formula & space group & system & observed & theory & calculated band-gap energy [eV] \\
\hline
Ti3GeO8 & C222 & - & - & HSE06 hybrid DFT & 3.98 \\
Ca18Ga18TeSe17S27 & P3m1 & - & - & HSE06 hybrid DFT & 1.92 \\
As2Se3 & R-3m & start: HSE06 & As2Se3 (phase not stated): optical gap = 1.78 eV (single crystal, 298 K, photon energy where absorption coefficient is 100 cm-1) & GW (G0W0@HSE06) & 0.59 \\
ZnSnSbP & Cc & - & - & HSE06 hybrid DFT & 0.92 \\
V4AlC3 MAX phase & - & - & - & r2SCAN meta-GGA & 0.00 \\
Zr6CO2 & P-31m & - & - & r2SCAN meta-GGA & 0.00 \\
Mg2GaSbN4 & Pmn21 & - & - & G0W0 with spin-orbit coupling & 3.01 \\
BaSrPb2O6 & Pmc21 & - & - & HSE06 hybrid DFT & 1.14 \\
L12 UAl3 & - & spin polarisation off & UAl3 (Pm-3m): band gap = 0 eV (a metal, no gap) & r2SCAN meta-GGA & 0.00 \\
Cd5TeS4 & I-4m2 & - & CdS0.8Te0.2 (alloy, wurtzite, P63mc): optical gap = 2.0 eV (film, direct allowed transition, optical transmission) & HSE06 hybrid DFT & 1.34 \\
Bi3PtTa12O36 & P1 & - & - & r2SCAN meta-GGA & 1.27 \\
Cd5BeSe6 & C2 & no spin & - & HSEsol & 1.80 \\
SnGe7Te8 & R3m & - & - & HSE06 hybrid DFT & 0.55 \\
SrLa2Ta2N6 & I4/mmm & - & - & HSE06 hybrid DFT & 0.84 \\
MgAu2In2 & Pmmn & - & - & r2SCAN meta-GGA & 0.00 \\
Lu6In5BO18 & Cm & - & - & an optimally tuned hybrid with spin-orbit coupling & 3.54 \\
Ge4SiSe6 & Cc & - & - & HSE06 hybrid DFT & 1.67 \\
Ba2ZnO3 & C2/c & - & - & HSE06 hybrid DFT & 4.44 \\
Y2Bi2O & C2/m & - & - & HSE06 with spin-orbit coupling & 0.00 \\
Sb3AsSe6 & P21/m & start: HSE06 & - & GW (G0W0@HSE06) & 0.46 \\
TaNbO4 & I41/a & - & - & HSE06 hybrid DFT & 1.49 \\
Zn4BeS5 & I-4m2 & - & - & HSE06 hybrid DFT & 3.80 \\
Ba5Sb2O2 & Cc & - & - & DD-r2SCANH with spin-orbit coupling & 1.79 \\
NpPd8 & I4/mmm & - & - & r2SCAN meta-GGA & 0.00 \\